| crystal | symmetry | system | expt. | method | remark | average volume per atom [Å³/atom] |
|---|---|---|---|---|---|---|
| tetragonal Sr₂CuInO₃S | No. 129 | - | - | SevenNet-0 (machine-learned potential) | - | 16.7 |
| Ta2Nb2CN3 | Amm2 | - | - | DFT-r2SCAN | - | 11.0 |
| trigonal Se | No. 152 | -1% biaxial strain in the (0001) plane | unstrained Se (P3121): volume = 27.26 Å³/atom (diffraction) | PET-OMAD-S+D3(BJ) (machine-learned potential) | doubtful: it relaxed to a cell whose proportions differ from the given one's by over 8% | 22.1 |
| cubic ZnTe | No. 216 | +1.2% uniaxial strain along [110] | unstrained ZnTe (F-43m): volume = 28.08 Å³/atom (diffraction) | Stillinger-Weber (force field) | - | 28.5 |
| tetragonal AgCuZnSiTe₄ | No. 82 | - | - | r²SCAN+D4 | - | 27.8 |
| Sc3Cu4Si2 | P-62m | - | - | PET-MAD-S 1.6 (machine-learned potential) | - | 15.3 |
| rhombohedral GeSb₃ | No. 166 | - | - | SevenNet-l3i5 (machine-learned potential) | - | 29.7 |
| hexagonal ZrTiCSe | No. 187 | - | - | DFT-PBEsol | - | 14.5 |
| PtCuAl4 | R-3m | - | - | revTPSS | - | 16.4 |
| tetragonal AgAuSn₂ | No. 123 | - | - | DFT (LDA) | - | 20.5 |
| TiAgSn | F-43m | - | - | OFR2 | not the ground state | 20.8 |
| trigonal Sr₄B₂O₆BrCl | No. 156 | - | - | r²SCAN+D3(BJ)-ATM | - | 17.5 |
| monoclinic La₂C₂SO | No. 8 | - | - | MACE-MPA-0+D3(BJ) (machine-learned potential) | - | 20.4 |
| BaSr3SbBr5 | Imm2 | - | - | DFT-r2SCAN | - | 37.7 |
| IrRhAl2 | Cmme | - | - | DFT-PBEsol | - | 13.8 |
| orthorhombic CdBe₃S₃Se | No. 25 | - | - | DFT-r2SCAN | - | 17.5 |